DFT results

CH$_4$N$_2$Se [Pmc2$_1$, #26], pressurized to 2 GPa | DD-r2SCANH | calculated smallest direct gap: 5.078 eV
LiSb$_3$O$_4$Br$_2$ [Amm2, #38], (100) biaxial strain, ε = +2% | DD-RSH-CAM | calculated smallest direct gap: 3.820 eV
C22H10Cl4N2 [P-1], at 1.5 GPa | rVV10 | calculated smallest direct gap: 1.267 eV
KSrCO$_3$F [P-6m2, #187], (0001) biaxial strain, ε = -1% | WC | calculated smallest direct gap: 4.386 eV [measured: unstrained KSrCO3F (P-6m2): optical gap 6.36 eV (single crystal, UV transmission cut-off wavelength)]